Calculated properties

formula  space group  functional  result  experiment
Fe₅Co₃Ni₂  P2/m, monoclinic  r2SCAN  bulk modulus 193 GPa  -
RuSbTe4  P21/m  r2SCAN+rVV10  magnetic moment 0.00 μB/atom  -
alpha-CaF₂(110) surface  -  r2SCAN  surface energy 0.66 J/m2  CaF2 (Fm-3m): surface energy = 0.45 J/m² (298 K)
FeTh₂N₄(103) surface  I4/mmm, tetragonal  PBEsol  work function 4.35 eV  -
Bi₂MnSnS₆  P2₁/c, monoclinic  r2SCAN+rVV10  formation energy -0.59 eV/atom  -
ScVCoB6  P2/m  r2SCAN  bulk modulus 223 GPa  -
RhZrTe₄  C2/m, monoclinic  r2SCAN+rVV10  magnetic moment 0.00 μB/atom  -
CuBe₂GaTe₄  I4̄, tetragonal  r2SCAN  density 5.53 g/cm³; energy above competing phases 14 meV/atom; cohesive energy 3.32 eV/atom  -
orthorhombic SrPbO₃  -  r2SCAN+rVV10  volume 14.6 Å³/atom  volume = 14.54 Å³/atom (diffraction)
Bi₁₀Fe₈O₂₇  Cm, monoclinic  r2SCAN+U  formation energy -1.49 eV/atom  -
V₆SiC₃  P2₁/m, monoclinic  r2SCAN  bulk modulus 244 GPa  -
K₂Ba₂GaGe₂  Pmmn, orthorhombic  r2SCAN  magnetic moment 0.00 μB/atom  -